First-principles data

Calculations on NdZnPO (R-3m) with r2SCAN yield a volume of 17.8 Å³ per atom.
With r2SCAN, we obtain for WC-type MoN (P-6m2) a volume of 10.1 Å³ per atom. When MoN (P63mc) is measured, the volume is 10.01 Å³/atom (diffraction).
Calculations on CrNbO4 (C2/m) with r2SCAN+U yield a volume of 12.5 Å³ per atom.
Calculations on ScCrF<sub>6</sub> (Fm-3m) with r2SCAN+U yield a volume of 15.0 Å³ per atom.
With r2SCAN, we obtain for MgB<sub>2</sub>C<sub>2</sub> (Cmce) a volume of 9.5 Å³ per atom.
With r2SCAN, we obtain for RbCaFe4As4 (P4/mmm) a volume of 20.6 Å³ per atom.
Calculations on T′-Pr2CuO4 (I4/mmm) with r2SCAN yield a volume of 14.0 Å³ per atom. When it is measured, the volume is 13.69 Å³/atom (diffraction).
With r2SCAN+rVV10, we obtain for Ruddlesden-Popper Ba<sub>4</sub>Zr<sub>3</sub>S<sub>10</sub> (I4/mmm) a volume of 26.2 Å³ per atom.